Computed values

HSE06@PBE run on Ca₂GaTaN₄ (P4mm) finished: calculated energy band gap = 2.1 eV
DFT (LDA) run on Sn (Fm-3m), +2.4% uniaxial strain along [111], other dimensions held finished: calculated energy band gap = 0.0 eV; vs experimental value: unstrained Sn (Fd-3m): band gap = 0 eV (at an unstated temperature)
r2SCAN+D3(BJ) run on ordered In₀.₅Ga₀.₅N (R3̄m) finished: calculated energy band gap = 1.1 eV; vs experimental value: In0.5Ga0.5N (alloy, wurtzite, P63mc): band gap = 1.75 eV (film, 295 K, optical absorption)
HSE06@PBE run on ordered Ga₀.₅Al₀.₅Sb (R3m) finished: calculated energy band gap = 0.6 eV